Calculated properties

Calculations on NaLiO2 (space group No. 194) with SevenNet-l3i5 (machine-learned potential) yield a lowest optical phonon at the zone centre (negative if imaginary) of -31.59 cm⁻¹.

Calculations on InGa3Sb4 (space group I-42m) (Fmm2 order) with PET-OMat-S (machine-learned potential) yield a volume of 31.6 Å³/atom.

Measurements on CsAuSe (Cmcm) find a volume of 35.34 Å³/atom (diffraction). Calculations on CsAuSe (space group No. 63) with r2SCAN+D3(BJ) yield a volume of 35.4 Å³/atom.

With SevenNet-l3i5 (machine-learned potential), we obtain for WCo7 (space group No. 123) (remark: without LO-TO splitting) a top optical phonon of 246 cm-1.

With PBE+D3(BJ), we obtain for CsAuF2 (space group No. 166) (remark: doubtful) a hole mass (harmonic mean over directions) of 2.048 m_e.

In the lab, Ba2ZrTiO6 (alloy, Pm-3m) shows a band gap of 3.3 eV (diffuse reflectance). Calculations on Ba2ZrTiO6 (space group Fm-3m) with DFT-HSE06 yield a calculated band gap of 3.92 eV.

With DFT (LDA), we obtain for HgZn5Te6 (space group Pm) a calculated band gap of 0.78 eV.

Calculations on GaAl2Sb3 (space group P3m1) with DFT-PBE yield a volume of 30.3 Å³/atom.